Calculated properties

When NiRuMoW in Pmm2 is calculated with PET-OMat-S (machine-learned potential), the V/N is 14.1 Å³ per atom.

When Sc4CSeS2 in Cccm is calculated with HSE (remark: doubtful: it includes the strain energy of another functional's geometry), the configurational energy (I4/mmm ordering taken as zero) is 11.13 meV atom⁻¹.

When AsSe in P6_3/mmc (under 4.5 GPa pressure) is calculated with LDA (remark: doubtful), the D(E) averaged from about 0.2 eV below to about 0.2 eV above EF is 0.521 states/eV per atom.

When S in I4/mmm is calculated with HSE06+D3(BJ), the V/N is 21.1 Å³ per atom. In experiments on S (Fddd), the volume is 25.76 Å³/atom (298 K, diffraction).

We ran B3PW91 on C12H12N2O2 in P-1 (under 3 GPa pressure) and found that its calculated band gap Eg is 2.29 eV.

When cubic BaSi2 (-0.75% (001) biaxial strain) is calculated with GGA-PBEsol, the V/N is 24.5 Å³ per atom. In the lab, unstrained BaSi2 (P-3m1) shows a volume of 25.20 Å³/atom (diffraction).

When Sr2ScFe3O9 in P-3m1 is calculated with TM, the D(E) averaged from about 0.4 eV below to about 0.4 eV above EF is 0.352 states/eV per atom, the spin polarization near the Fermi level is -54.01 % and the highest spin magnetic moment among all atomic sites is 2.872 Bohr magnetons.

We ran r²SCAN on Al7N5As2 in R3m and found that its mass per unit volume is 3.687 g/cc, its average nearest-neighbor distance is 2.047 Å, its unit-cell edge length a is 3.101 Å, its cell parameter along the c axis is 66.33 Å and its ⟨d⟩ from the N site to its 4 NNs is 1.895 Å.